DFT results

kesterite Cu2ZnSnS4, (001) in-plane biaxial strain of -1.6% by PET-OMat-S (machine-learned potential) => cell volume per atom 20.1 Å³ per atom [expt.: unstrained Cu2ZnSnS4 (I-4): volume 20.02 Å³/atom (293 K, diffraction)]
Li2MgIn in Fm-3m, No. 225 by PET-MAD-S 1.6 (machine-learned potential) => cell volume per atom 18.5 Å³ per atom
GeSb2S4 in I-4m2, No. 119 by rVV10 => cell volume per atom 24.2 Å³ per atom
CaTaNb2O6 in Amm2, -3% biaxial strain in the (100) plane by CHGNet 0.3.0 (machine-learned potential) => cell volume per atom 11.8 Å³ per atom
trigonal Se in P3221 by PBE+D3(BJ) (remark: doubtful: it relaxed to a cell whose proportions differ from the given one's by over 8%) => cell volume per atom 24.4 Å³ per atom [expt.: volume 26.10 Å³/atom (diffraction)]
Hf3Co4Ni2Si6 in C2/m, No. 12 by DFT-PBEsol => cell volume per atom 13.0 Å³ per atom
SnGa2Te4 in I-4m2, No. 119, under 4 GPa by DFT (LDA) => cell volume per atom 26.1 Å³ per atom
WNb2Mo3Co7 in R3m, No. 160, (11-20) in-plane biaxial strain of -0.75% by DFT-PBEsol => cell volume per atom 12.5 Å³ per atom
HfZrVTe6 in P3m1, No. 156 by PBE+D3(BJ) => cell volume per atom 26.6 Å³ per atom
W3PtSi5 in Imm2, No. 44 by DFT-PBE => cell volume per atom 14.2 Å³ per atom
Si2GeSn in P3m1, No. 156, (0001) in-plane biaxial strain of -3% by DFT-r2SCAN => cell volume per atom 23.0 Å³ per atom
Na2CoAlO4 in C2/m, No. 12 by DFT-PBEsol => cell volume per atom 9.4 Å³ per atom
AlB2N2P in Cm, No. 8, (001) in-plane biaxial strain of -0.5% by PBE+D3(BJ) => cell volume per atom 11.1 Å³ per atom
NbTi3C4 in Pmmm, No. 47, (001) in-plane biaxial strain of -2.4% by DFT-PBEsol => cell volume per atom 9.9 Å³ per atom
In4SbAs3 in P3m1, No. 156, (0001) in-plane biaxial strain of +0.8% by GFN1-xTB (tight binding) => cell volume per atom 29.9 Å³ per atom
NiAs-type CuSn in P6_3/mmc, No. 194 by LAK => cell volume per atom 19.8 Å³ per atom [expt.: volume 19.33 Å³/atom (diffraction)]